Simulation summary

Crystal & Symmetry & System & lab value & Method & Volume [Å³ per atom] \\
\hline
MgZnSn intermetallic & #216 & - & - & LDA & 20.5 \\
L12 scandium trialuminide & - & under biaxial strain of +1.6% in the (111) plane & - & r2SCAN & 17.5 \\
indium aluminum oxide InAlO$_{3}$ & #160 & under biaxial strain of +2.4% in the (0001) plane & - & MACE-MPA-0 (machine-learned potential) & 11.6 \\
L12 LuPt3 & Pm-3m & - & volume = 16.33 Å³/atom (diffraction) & r2SCAN & 16.6 \\
L12 YPt3 & Pm-3m & +1% biaxial strain in the (001) plane & unstrained YPt3 (Pm-3m): volume = 16.84 Å³/atom (diffraction) & PBEsol & 16.9 \\
Cu3Au-type PtCu$_{3}$ & - & at a pressure of 6 GPa & - & PBEsol & 12.0 \\
antiperovskite Sr$_{3}$NSb & - & at a pressure of 3 GPa & - & PBEsol & 25.6 \\
titanium tantalum germanide TiTaGe$_{2}$ & #47 & - & - & PBE & 16.5 \\
YAlNAs & #156 & - & - & r2SCAN & 20.3 \\
Zr2HfCN2 & I4/mmm & - & - & LDA & 11.8 \\
Ni$_{2}$Ga$_{3}$ intermetallic & #164 & under biaxial strain of -1% in the (0001) plane & unstrained Ni2Ga3 (P-3m1): volume = 13.89 Å³/atom (diffraction) & PET-OMAD-S (machine-learned potential) & 13.3 \\
vacancy-ordered double perovskite cesium hexabromoplatinate & - & - & - & PBEsol & 33.3 \\
γ-vanadium dihydride & - & under biaxial strain of -1% in the (001) plane & unstrained VH2 (Fm-3m): volume = 6.49 Å³/atom (diffraction) & PET-OMat-S (machine-learned potential) & 6.2 \\
Al$_{3}$N$_{2}$P & #156 & - & - & r2SCAN & 13.3 \\
Li2CuGe & F-43m & - & - & PBEsol & 12.7 \\
Al & Fm-3m & - & volume = 16.41 Å³/atom (diffraction) & PBE & 16.4 \\